Volume: theory against experiment

C7H13N3 (P-1): lab: 8.21 Å³/atom (213 K, diffraction) | calculated: r2SCAN+rVV10 7.54 Å³/atom
DyCuS2 (Pnma): lab: 20.95 Å³/atom (diffraction) | calculated: r2SCANh 20.66 Å³/atom; DFT-r2SCAN 20.61 Å³/atom
CsCu2I3 (Cmcm): lab: 35.30 Å³/atom (diffraction); 34.94 Å³/atom (diffraction) | calculated: PBE+D3 33.66 Å³/atom; DFT-PBEsol 33.48 Å³/atom; DFT-r2SCAN 35.73 Å³/atom; DFT-HSE06 38.08 Å³/atom; DFT-PBE 37.48 Å³/atom; r2SCANh 35.85 Å³/atom; optB86b-vdW 34 Å³/atom; PBE0 37.9 Å³/atom
C2H8N4O6Zn (P-1): lab: 9.72 Å³/atom (293 K, diffraction) | calculated: r2SCAN+rVV10 9.13 Å³/atom
C6H10INO2 (P-1): lab: 10.57 Å³/atom (293 K, diffraction) | calculated: PET-OMat-S+D3(BJ) (machine-learned potential) 9.839 Å³/atom; r2SCAN+rVV10 9.79 Å³/atom; r2SCAN+D3(BJ) 9.937 Å³/atom; HSE06+D3 10.15 Å³/atom; HSE06+D3(BJ) 10.01 Å³/atom
Gd2In (P63/mmc): lab: 28.57 Å³/atom (diffraction) | calculated: PET-OMat-S (machine-learned potential) 29.05 Å³/atom; r2SCAN+rVV10 28.35 Å³/atom; DFT-PBEsol 27.61 Å³/atom; MACE-MPA-0 (machine-learned potential) 28.94 Å³/atom; DFT-r2SCAN 28.86 Å³/atom; DFT-HSE06 29.25 Å³/atom; SevenNet-l3i5 (machine-learned potential) 29.31 Å³/atom; DFT-PBE 29.21 Å³/atom
TcH3C2O2Cl2 (P-1): lab: 13.77 Å³/atom (100 K, diffraction) | calculated: r2SCAN+rVV10 13.37 Å³/atom
C12H8Br2O (Ccc2): lab: 12.74 Å³/atom (293 K, diffraction) | calculated: r2SCAN+rVV10 11.78 Å³/atom